First-principles data

ZrVS4 (Pc), spins alternating (001) planes by PBEsol → V/N 17.4 Å³ per atom
Sb<sub>5</sub>Sn (R32) by LDA (remark: without LO-TO splitting) → top zone-centre optical mode 104 cm-1
Zn2AsBr (#3) by PBE+D3(BJ) → V/N 22.7 Å³ per atom
PbZnCd<sub>3</sub>SeTe<sub>4</sub> (C222), cell parameters taken from Cd<sub>3</sub>ZnHgSeTe<sub>4</sub> by r²SCAN → conduction-band effective mass 0.20 m_e
ordered Sc<sub>0.6</sub>In<sub>0.4</sub>N (I4/mmm) by PET-MAD-S 1.6 (machine-learned potential) → V/N 11.9 Å³ per atom
Zr<sub>5</sub>Hf<sub>2</sub>N<sub>7</sub> (C2/m) by PBE → electronic DOS in a window of about ±0.4 eV centered on the Fermi energy 0.315 states/eV per atom
Ni by PBE → bulk elastic modulus 197 GPa [expt.: bulk modulus 180 GPa (fcc)]
ordered Mg<sub>0.5</sub>Cd<sub>0.5</sub>PbO<sub>2</sub> (Pm) by PBE → V/N 19.7 Å³ per atom
ordered Mg<sub>0.25</sub>Cd<sub>0.25</sub>Zn<sub>0.5</sub>O (P3m1), (0001) biaxial strain, ε<sub>∥</sub> = +1.5%, ε<sub>⊥</sub> = 0 by PBE+D3(BJ) → conduction-band effective mass 0.17 m_e
In<sub>3</sub>Au<sub>3</sub>N<sub>2</sub>Sb<sub>2</sub> (P4mm) by LDA → calculated energy band gap 0.00 eV
GeBi<sub>2</sub>Te<sub>4</sub>, two-dimensional crystal, ε<sub>biax</sub> = -0.5% in plane by r²SCAN (remark: doubtful) → E<sub>vac</sub> − E<sub>VBM</sub> 4.67 eV
cubic Rb<sub>2</sub>Te by r²SCAN → V/N 52.2 Å³ per atom
ordered WSe<sub>0.25</sub>S<sub>1.75</sub> (Cm), (100) plane strained biaxially by -1.2% by PBE+D3(BJ) → calculated min. direct gap 1.358 eV
spinel Cr<sub>2</sub>ZnO<sub>4</sub>, (001) plane strained biaxially by +1.2% by MACE-MPA-0 (machine-learned potential) (remark: not the ground state) → E<sub>strain</sub> 2.067 meV per atom, average in-plane normal stress (+ tensile, − compressive) 2.548 GPa
ZrCo2NiGe4 (Pm) by PBEsol → ⟨d⟩ from the Co site to its 10 NNs 2.648 Å
zinc blende AlP, +3% uniaxial strain parallel to [001] by GFN1-xTB (tight binding) → V/N 21.7 Å³ per atom
Pd<sub>4</sub>LaGd (F-43m) by PBE → magnetization M 1.17 μB per atom
body-centered cubic K by PBEsol (remark: doubtful) → mean nearest-neighbour distance 4.474 Å, length of lattice vector a 5.166 Å, ⟨d⟩ from the K site to its 8 NNs 4.474 Å [expt.: a = 5.33 Å (bcc, 300 K)]
Si<sub>6</sub>Ge<sub>3</sub>CSn<sub>2</sub> (P1), (010) plane strained biaxially by +3% by PBEsol → V/N 21.3 Å³ per atom
scheelite-type KO<sub>4</sub>I by PBEsol → V/N 17.4 Å³ per atom [expt.: volume 17.49 Å³/atom (diffraction)]
berlinite AlPO<sub>4</sub> (P3<sub>2</sub>21), +4.5% shear deformation between [0001] and [11-20] by PBE → conduction-band effective mass 0.52 m_e
ordered AlAs<sub>0.25</sub>P<sub>0.75</sub> (P-43m), (111) biaxial strain, ε<sub>∥</sub> = +1.5%, ε<sub>⊥</sub> = 0 by PBEsol → mean nearest-neighbour distance 2.402 Å, smallest first-neighbour distance of arsenic 2.448 Å, maximum first-shell As–neighbour separation r<sub>max</sub> 2.462 Å
ordered SnS<sub>0.5</sub>Se<sub>0.5</sub> (R-3m), (10-10) biaxial strain, ε<sub>∥</sub> = -3%, ε<sub>⊥</sub> = 0 by TPSS → E<sub>strain</sub> 19.61 meV per atom, average in-plane normal stress (+ tensile, − compressive) -4.267 GPa
ordered Cd<sub>0.5</sub>Hg<sub>0.5</sub>InAlO<sub>4</sub> (Pm), (001) plane strained biaxially by -2.4% by PBE (remark: doubtful) → hole effective mass m<sub>h</sub>* harmonically averaged over directions 1.864 m_e